Calculated properties

| Formula | Symmetry | System | Method | Remark | Result | measured |
|---|---|---|---|---|---|---|
| MoP | P-6m2 | - | CHGNet 0.3.0 (machine-learned potential) | - | volume 14.6 Å³/atom | volume 14.35 Å³/atom (diffraction) |
| (11-20)-oriented AsB4N2P surface | P3m1 | thickness t = 5.9 Å | DFT-LDA | doubtful: it includes the strain energy of another functional's geometry | surface energy -0.76 J/m2 | - |
| (010)-oriented Ge2N2O surface | Cmc2_1 | thickness t = 5.8 Å | GGA-PBE | - | ionization potential 6.40 eV | - |
| (001)-oriented rutile-type F2Mg surface | - | thickness t = 6.2 Å | GGA-PBE | - | ionization potential 8.30 eV | - |